First-principles data

Crystal; Space group; System; observed; Functional; Result
BaPdSn; P213; -; -; GGA-PBEsol; "cell length a 7.078 Å; D_calc 6.788 g/cm3; average nearest-neighbor distance 2.809 Å; shortest interatomic contact 2.570 Å"
Sc2PSe; Pmmn; -; -; r²SCAN; "cell length a 3.793 Å; unit-cell edge length b 5.367 Å; c 7.708 Å; D_calc 4.230 g/cm3; average nearest-neighbor distance 2.612 Å; average nearest-neighbor distance around Se (CN = 6) 2.779 Å"
cubic Cr6InSi; Pm-3, no. 200; -; -; r²SCAN; cell length a 4.639 Å
cubic Sc4C3; I-43d, no. 220; Sc-site Ag, 1 of 16 replaced; -; r²SCAN; "cell length a 7.190 Å; average distance from the dopant site to its 3 nearest neighbors 2.277 Å; relative change in volume per atom -0.644 %"
triclinic ordered ReS1.5Te0.5; P-1, no. 2; S-site Cl (site 2 of 3), 1 of 18 replaced; -; r2SCAN+D3(BJ); "cell length a 6.487 Å; unit-cell edge length b 6.632 Å; c 6.710 Å; average distance from the dopant site to its 3 nearest neighbors 2.546 Å; relative change in volume per atom 0.166 %"
orthorhombic SiS; Cmc21, no. 36; -; SiS (phase not stated): density 1.85 g/cm³; r2SCAN+rVV10; "cell length a 3.313 Å; unit-cell edge length b 13.56 Å; c 3.931 Å; D_calc 2.262 g/cm3; average nearest-neighbor distance 2.152 Å; average nearest-neighbor distance around S (CN = 2) 2.152 Å"
orthorhombic In2Al3PSb4; Imm2, no. 44; Sb-site Ge (site 2 of 4), 1 of 20 replaced; -; r²SCAN; "cell length a 4.337 Å; unit-cell edge length b 4.344 Å; c 31.06 Å; average distance from the dopant site to its 4 nearest neighbors 2.532 Å; relative change in volume per atom -0.885 %"
ZrNI; P4/nmm; -; ZrNI (FeOCl type, Pmmn): density 5.31 g/cm³ (X-ray density, X-ray powder diffraction); rev-vdW-DF2; "cell length a 3.792 Å; c 9.168 Å; D_calc 5.848 g/cm3; average nearest-neighbor distance 2.533 Å; average nearest-neighbor distance around Zr (CN = 4) 2.132 Å"
tetragonal CoB; I41/amd, no. 141; -; -; GGA-PBEsol; "cell length a 2.916 Å; c 14.30 Å"
CaIn2; P63/mmc; -; a = 4.9, c = 7.75 Å (CaIn2 type); r²SCAN; "cell length a 4.904 Å; c 7.811 Å"
rhombohedral Zn5S2SeTe2; R3m, no. 160; -; -; HSE; "cell length a 4.084 Å; c 50.05 Å; D_calc 4.997 g/cm3; average nearest-neighbor distance 2.454 Å; shortest interatomic contact 2.339 Å"
MgBi2O6; P42/mnm; Zr substituting for Bi, 1 in 8; -; r²SCAN; "cell length a 4.850 Å; c 9.739 Å; average distance from the dopant site to its 6 nearest neighbors 2.100 Å; relative change in volume per atom 0.058 %"
CuGeF6; P-1; -; -; r²SCAN; "cell length a 4.829 Å; unit-cell edge length b 4.955 Å; c 5.164 Å"
hexagonal Zr5ZnSn3; P63/mcm, no. 193; Zn-site Au, 1 of 4 replaced; -; r²SCAN; "cell length a 8.695 Å; c 5.899 Å; average distance from the dopant site to its 8 nearest neighbors 2.841 Å; relative change in volume per atom 0.617 %"
tetragonal LaVO4; -; La-site Sr, 1 of 6 replaced; -; r²SCAN; "cell length a 7.471 Å; c 6.569 Å; average distance from the dopant site to its 8 nearest neighbors 2.563 Å; relative change in volume per atom 0.501 %"
chalcopyrite CuInSe2; -; Cu-site W, 25% W-doped; -; r²SCAN; "cell length a 5.963 Å; c 11.69 Å; average distance from the dopant site to its 4 nearest neighbors 2.395 Å; relative change in volume per atom 5.697 %"
monoclinic MnFe2Ni5; C2/m, no. 12; Mn-site Re, 1 of 4 replaced; -; r²SCAN; "cell length a 7.890 Å; unit-cell edge length b 3.581 Å; c 7.221 Å; average distance from the dopant site to its 12 nearest neighbors 2.544 Å; relative change in volume per atom 0.118 %"
orthorhombic YRh2B2C; Fmmm, no. 69; -; -; GGA-PBEsol; "cell length a 5.301 Å; unit-cell edge length b 5.301 Å; c 10.29 Å; D_calc 7.546 g/cm3; average nearest-neighbor distance 1.910 Å; average nearest-neighbor distance around Y (CN = 4) 2.650 Å"
orthorhombic PdAu14In; Amm2, no. 38; -; -; r²SCAN; "cell length a 9.609 Å; unit-cell edge length b 5.771 Å; c 10.13 Å"
monoclinic SrNi2In2; C2/m, no. 12; -; -; r²SCAN; "cell length a 10.72 Å; unit-cell edge length b 4.128 Å; c 4.985 Å; D_calc 6.758 g/cm3; average nearest-neighbor distance 2.625 Å; angle between the a and c axes of the conventional cell 104.4 degrees"
tetragonal MgHgZn2Te4; I-4, no. 82; Zn-site Li (site 1 of 2), 1 of 8 replaced; -; r²SCAN; "cell length a 6.349 Å; c 12.51 Å; average distance from the dopant site to its 4 nearest neighbors 2.704 Å; relative change in volume per atom 0.139 %"
Mn2FeIr; Fm-3m; -; -; r²SCAN; "cell length a 5.936 Å; D_calc 11.37 g/cm3; average nearest-neighbor distance 2.570 Å; average nearest-neighbor distance around Fe (CN = 8) 2.570 Å; average nearest-neighbor distance around Mn (CN = 8) 2.570 Å"
trigonal ordered Hf0.5Ti0.5Se2; P-3m1, no. 164; Hf-site Nb, 1 of 6 replaced; -; r2SCAN+D3(BJ); "cell length a 3.629 Å; c 24.42 Å; average distance from the dopant site to its 6 nearest neighbors 2.613 Å; relative change in volume per atom -1.463 %"
tetragonal Sn2TiO4; P42/mbc, no. 135; Sn-site Pt, 1 of 8 replaced; -; r²SCAN; "cell length a 8.670 Å; c 5.901 Å; average distance from the dopant site to its 3 nearest neighbors 1.973 Å; relative change in volume per atom 2.648 %"
ilmenite-type ZnSnO3; R-3; -; a = 5.284, c = 14.091 Å (powder, X-ray diffraction); HSE; "cell length a 5.293 Å; c 14.12 Å"
rhombohedral WSiC2; R3m, no. 160; W-site Sb (site 2 of 4), 6.25% Sb-doped; -; r²SCAN; "cell length a 3.124 Å; c 66.18 Å; average distance from the dopant site to its 4 nearest neighbors 2.211 Å; relative change in volume per atom 0.786 %"
orthorhombic Ca2Rh3CuSb4; C222, no. 21; Ca-site Hf, 1 of 6 replaced; -; r²SCAN; "cell length a 6.321 Å; unit-cell edge length b 6.294 Å; c 10.72 Å; average distance from the dopant site to its 18 nearest neighbors 3.532 Å; relative change in volume per atom -0.408 %"
hexagonal La5Si3O; P63/mcm, no. 193; -; -; r²SCAN; "cell length a 8.946 Å; c 6.724 Å"
tetragonal Hf2CrSi2; P4/mbm, no. 127; -; -; GGA-PBEsol; "cell length a 6.416 Å; c 3.802 Å"
tetragonal Ti3RhPt2; P4/mmm, no. 123; -; -; r²SCAN; "cell length a 2.841 Å; c 11.22 Å; D_calc 11.67 g/cm3; average nearest-neighbor distance 2.729 Å; average nearest-neighbor distance around Rh (CN = 12) 2.733 Å"
YZr5In6; Immm; -; -; r²SCAN; "cell length a 4.520 Å; unit-cell edge length b 8.880 Å; c 13.50 Å; D_calc 7.565 g/cm3; average nearest-neighbor distance 3.115 Å; shortest interatomic contact 3.085 Å"
Pd9Ag2Sn; P4/mmm; Cd substituting for Sn, 1 in 4; -; r²SCAN; "cell length a 4.003 Å; c 11.69 Å; average distance from the dopant site to its 12 nearest neighbors 2.817 Å; relative change in volume per atom -0.121 %"